DFT results

PBE gives Al4P2AsSb in Cm a formation energy from the elements of -0.4 eV per atom.

PET-OMAD-S (machine-learned potential) gives Ta2VN3 in #143 a formation energy from the elements of -1.3 eV per atom.

PBEsol+D3 predicts that ordered Ga0.8Al0.2Sb in #44 (remark: doubtful: it includes the strain energy of another functional's geometry) has a formation energy from the elements of -0.1 eV per atom.

PBEsol gives Sn3C5 in #215 a formation energy from the elements of 1.1 eV per atom.

SevenNet-l3i5 (machine-learned potential) predicts that CsHClF in #46 has a formation energy from the elements of -1.8 eV per atom.

PBE gives K4Sb2O5 in #38 a formation energy from the elements of -1.4 eV per atom.

SCAN predicts that ordered Si0.5Ge0.5O2 in #186 (remark: doubtful: it includes the strain energy of another functional's geometry) has a formation energy from the elements of -2.3 eV per atom.

r²SCAN+D3(BJ) gives HfVS4 in #12 (remark: doubtful: it includes the strain energy of another functional's geometry) a formation energy from the elements of -1.4 eV per atom.

MACE-MPA-0 (machine-learned potential) gives γ-TiAl in P4/mmm a formation energy from the elements of -0.4 eV per atom. As measured, it has a formation enthalpy of -72.7 kJ/mol.

PBE predicts that ordered Cd0.5Hg0.5Te0.375S0.125Se0.5 in #160 has a formation energy from the elements of -0.4 eV per atom.

PBE+rVV10L predicts that beta-SbO2 (remark: doubtful: it includes the strain energy of another functional's geometry) has a formation energy from the elements of -1.5 eV per atom. Experimentally, Sb2O4 (phase not stated) has a formation enthalpy of -908 kJ/mol (298 K).

r²SCAN+D3(BJ) gives BiSbS3 in #8 a formation energy from the elements of -0.4 eV per atom.

revPBE+D3 predicts that a freestanding sheet of ordered AlTe0.5Se0.25S0.25 (remark: doubtful: it includes the strain energy of another functional's geometry) has a formation energy from the elements of -0.5 eV per atom.

PBE+D3(BJ) gives ordered InTe0.5Se0.25S0.25 in #6 a formation energy from the elements of -0.4 eV per atom.

PET-MAD-S 1.6 (machine-learned potential) predicts that a freestanding sheet of Sb4P3I3 has a formation energy from the elements of -0.1 eV per atom.

revPBE gives Si3GeSn2 in Imm2 (remark: doubtful: it includes the strain energy of another functional's geometry) a formation energy from the elements of 0.1 eV per atom.